## ThSiO4 (I41/amd)
DFT (PBEsol) results
energy of formation: -3.4 eV per atom
observed: formation enthalpy -2144 kJ/mol (powder, 298 K, oxide melt solution calorimetry)

## In₂Pd₈Se (P4/mmm, No. 123), Sn-for-In substitution, doped with 25% tin
DFT (LDA) results
density of states within about 0.4 eV of the Fermi level: 0.353 states/eV per atom

## VIr3 (I4/mmm), neutral Ir vacancy (site 1 of 2), 32-atom cell, Ir-rich
DFT (r2SCAN) results
defect formation energy: 3.1 eV

## Al3InP2Sb2 (P1), neutral P vacancy (next to 2 Al and 2 In), 32-atom cell, from the pure elements
r2SCAN+D3(BJ) results
remark: doubtful: it includes the strain energy of another functional's geometry
defect formation energy: 3.3 eV

## Sn2SiGe3 (P3m1), As substituting for Ge (next to 1 Si and 3 Sn), 1 in 12
DFT (LDA) results
substitution energy: 0.2 eV

## ZrMoW2Te8 (Pm)
rVV10 results
energy of formation: -0.2 eV per atom

## Cd₂ZnMg₃Te₆ (P31m, No. 157)
PET-OMat-S (machine-learned potential) results
transverse speed of sound in a polycrystal: 1.728 km/s
elastic Debye temperature: 177.6 K

## GeSi₄C₅ (P3m1, No. 156), Sb-for-Ge substitution, site fraction 1/4
PET-MAD-S 1.6 (machine-learned potential) results
substitution energy: 2.4 eV

## Ge4Si3C (P3m1), (11-20) surface, 9.4 Å film
DFT (PBEsol) results
surface energy: 0.6 J/m²

## Co2HfSi2 (I4/mmm), (100) surface, 3.7 Å film
DFT (PBEsol) results
work function: 4.7 eV

## CoReB (Pnma, No. 62), (100)-oriented surface, 8.3 Å thin film
DFT (r2SCAN) results
work function: 5.3 eV

## AlGaN₂ (P3m1, No. 156), (112̄0)-oriented surface, 6.3 Å thin film
PBEsol+D3 results
ionization potential: 5.9 eV

## In2B3N5 (Imm2)
HSE06@PBE results
computed band gap: 2.4 eV

## SnPbO₂ (P4mm, No. 99), two-dimensional crystal, layer count 4
rev-vdW-DF2 results
computed band gap: 0.0 eV

## Zr₂CN (R3̄m, No. 166), neutral C monovacancy, supercell size: 28 atoms, reference: pure elements
DFT (r2SCAN) results
remark: doubtful: it includes the strain energy of another functional's geometry
defect formation energy: 2.0 eV

## InAuTe₂ (R3m, No. 160), Br-for-Te substitution (next to 3 Au and 1 In), site fraction 1/14
DFT (r2SCAN) results
mean distance from the doped site to its 4 nearest neighbours: 3.218 Å
change in volume per atom: 0.920 %

## PtSnSe₄ (C2/m, No. 12), two-dimensional crystal, layer count 1
HSEsol results
electron affinity: 4.6 eV

## CuAu-ordered Ga₂PAs (P4̄m2, No. 115), neutral Ga monovacancy, supercell size: 32 atoms, reference: pure elements
AM05 results
remark: doubtful: it includes the strain energy of another functional's geometry
defect formation energy: 3.8 eV

## W₂NbCN₂ (P3m1, No. 156), Hf-for-Nb substitution, site fraction 1/4
SevenNet-l3i5 (machine-learned potential) results
substitution energy: -0.8 eV

## ReNbSi₄ (C2/m, No. 12), neutral Nb monovacancy, supercell size: 36 atoms, reference: pure elements
DFT (PBE) results
defect formation energy: 3.6 eV

## Sn₄S₅Se₃ (Cm, No. 8), neutral S monovacancy (site 2 of 3), simulation box of 24 atoms
DFT (LDA) results
computed gap between filled and empty levels: 0.000 eV

## Al₂TeSe, Bi-for-Se substitution in a sheet, site fraction 1/9
PBE0@PBE results
computed gap between filled and empty levels: 1.403 eV
net spin moment of the cell: 1 μB
largest spin moment on one atom: 0.173 μB

## FeN, (110) film, about 9 Å thick, with Al for the outermost Fe
DFT (PBE) results
mean distance to the nearest neighbour: 1.800 Å
height between the outermost atoms: 7.789 Å
distance from a replaced site to the nearest atom of the rest of the film: 1.773 Å

## GaIn₄Sb₅ (Imm2, No. 44), (100)-oriented surface, 9.1 Å thin film
WC results
ionization potential: 4.5 eV

## Al₆CuRu₂ (C2/m, No. 12), (100)-oriented surface, 8.4 Å thin film
DFT (PBEsol) results
work function: 3.9 eV

## In₃PAsSb (Imm2, No. 44), (100)-oriented surface, 8.9 Å thin film
vdW-DF-cx results
computed band gap: 0.6 eV

## GaInN₂, (112̄0)-oriented film, around 8 Å in thickness, indices relative to the ordered structure's axes, outermost In exchanged for Sb
SCAN results
ionization potential: 5.2 eV

## 1T-PtSe₂ (P3̄m1, No. 164), two-dimensional crystal, layer count 4
PBE+D3(BJ) results
mean distance to the nearest neighbour: 2.522 Å
height between the outermost atoms: 17.24 Å
mean spacing of the layers: 4.880 Å

## TeMoO6 (P4mm)
PET-OMAD-S (machine-learned potential) results
highest zone-centre vibration of the computed cell: 919.8 cm⁻¹

## GeSiN₂O (P2₁, No. 4), (100)-oriented surface, 9.6 Å thin film
WC results
ionization potential: 6.7 eV

## LaCu2Si2 (I4/mmm), Ge substituting for Si, 1 in 10
SevenNet-0 (machine-learned potential) results
substitution energy: 0.1 eV

## ScHf4AlN2 (P-6m2)
DFT (PBE) results
computed band gap: 0.0 eV